## galena (lead sulphide) in Fm-3m, neutral vacant sulfur site (Va_{S}), 32-atom simulation cell, Pb-rich chemical potentials
r2SCAN results
E_f: 1.1 eV

## Ti2Zn3Rh3 in Fmmm
PET-OMAD-S (machine-learned potential) results
Hill shear modulus: 54.90 GPa
polycrystalline Young's modulus (Hill): 149.0 GPa
largest normal-mode wavenumber at the simulation cell's Brillouin-zone center: 286.9 cm⁻¹
Hill-averaged Poisson ratio: 0.357
longitudinal wave velocity of the polycrystalline aggregate: 5.232 km s⁻¹
transverse elastic wave velocity in the polycrystal: 2.466 km s⁻¹

## indium metal in Im-3m, cadmium substitutional (Cd_{In}), 1 in every 32 substituted
PET-OMat-S (machine-learned potential) results
energy of substitution: 0.1 eV

## In2SeS in P-3m1, two-dimensional crystal, 1L nanosheet
PBE+D3(BJ) results
cleavage energy Ecl: 0.3 J/m^2

## WIrO4 in I41md, neutral Ir vacancy, 24-atom cell, from the pure elements
PBEsol results
remark: doubtful: it includes the strain energy of another functional's geometry
E_f: -1.4 eV

## 10H-lead diiodide, two-dimensional crystal, 3-layer stack
HSE06@PBE results
theoretical VBM–CBM gap: 3.0 eV
measured: PbI2 (R-3m): band gap = 2.8 eV (film, 2 layers, scanning tunnelling spectroscopy)

## FeTeO4F in C2/c
PBEsol results
remark: not the ground state
Hill shear modulus: 26.89 GPa
polycrystalline Young's modulus (Hill): 66.44 GPa
largest local spin magnetic moment μ_spin: 3.793 μB
Hill-averaged Poisson ratio: 0.235
longitudinal wave velocity of the polycrystalline aggregate: 4.176 km s⁻¹
transverse elastic wave velocity in the polycrystal: 2.457 km s⁻¹

## rutile TiO2 in P42/mnm, (001) surface, 4.4 Å film
PBE results
ionization potential (IP): 5.4 eV
measured: ionisation energy = 7.36 eV (single crystal, (001) face, photoelectron spectroscopy)

## Cd8Se3STe4 in P3m1
PBEsol results
formation energy from the elements: -0.4 eV atom⁻¹

## VSnS3Se in P2_1/m, two-dimensional crystal, 2-layer stack
LDA results
total magnetic moment per atom: 0.1 μB per atom

## chalcopyrite CdGeAs2 in I-42d, neutral Cd vacancy, 32-atom cell, from the pure elements
r2SCAN+rVV10 results
remark: doubtful: it includes the strain energy of another functional's geometry
E_f: 2.4 eV

## chalcopyrite cadmium germanium diphosphide, gold at the cadmium position (Au_{Cd}), 1 in every 8 substituted
PBEsol+D3 results
remark: doubtful: it includes the strain energy of another functional's geometry
energy of substitution: 0.8 eV

## t-hafnium dioxide(1 0 0) slab, thickness t = 7.1 Å
MS2 results
EA: 1.9 eV
measured: HfO2 (phase not stated): electron affinity = 2.7 eV

## BeAgGaS3 in P-1
PBEsol results
remark: doubtful
mh* (harmonic average over directions): 1.359 m₀

## Ta2O5 in Cmmm, As substituting for O (site 3 of 3), 1 in 20
r2SCAN results
energy of substitution: 7.0 eV

## HfSnS4, film with its surfaces parallel to the (110) planes, approx. thickness: 8 Å, orientation: {100} (parent cubic basis), substitution: Te for outermost S
HSE06@PBE results
ionization potential (IP): 6.1 eV